| formula | symmetry | system | method | remark | V/N [Å^3/atom] | measured |
|---|---|---|---|---|---|---|
| NiAl5 | C2/m | -3% uniaxial strain along [100] | EAM (force field) | - | 15 | - |
| MnPtPdNi | Pmmm | - | DFT-LDA | - | 13 | - |
| LaMn2Si2 | I4/mmm | - | RPBE | - | 18 | volume = 18.03 Å³/atom (diffraction) |
| Al3As2Sb | I-4m2 | +2% biaxial strain in the (001) plane | DFT-LDA | - | 25 | - |
| LaAl2NbO7 | Cmcm | - | MACE-MPA-0 (machine-learned potential) | - | 12 | - |
| Sn2GeSiO6 | R3 | - | DFT (PBEsol) | - | 14 | - |
| HfSiCSn | P3m1 | - | DFT (PBE) | doubtful: the cell's symmetry or starting geometry may have kept it from a lower structure | 19 | - |
| Pb3HfTi2O9 | P4/mmm | - | MACE-MPA-0 (machine-learned potential) | - | 13 | - |
| RbLaS2 | R-3m | -1.2% biaxial strain in the (10-10) plane | DFT (PBEsol) | - | 29 | unstrained RbLaS2 (R-3m): volume = 30.54 Å³/atom (293 K, diffraction) |
| HfOS | F-43m | - | CHGNet 0.3.0 (machine-learned potential) | - | 16 | - |
| PtGe4 | P4/nbm | - | DFT (PBEsol) | - | 18 | - |
| ordered Hf0.75Ti0.25N | Pmm2 | -0.75% uniaxial strain along [001] | PET-OMat-S (machine-learned potential) | - | 11 | - |
| SnGeSi | Imm2 | - | CHGNet 0.3.0 (machine-learned potential) | doubtful: it relaxed to a cell whose proportions differ from the given one's by over 8% | 26 | - |
| ordered W0.25Mo0.75N | P3m1 | +1.6% biaxial strain in the (0001) plane | PET-OMat-S (machine-learned potential) | - | 10 | - |
| VCo2NiSi2 | Pmc2_1 | - | DFT (PBE) | - | 12 | - |
| PbSrTa2O6 | P4/mmm | - | TPSS | - | 13 | - |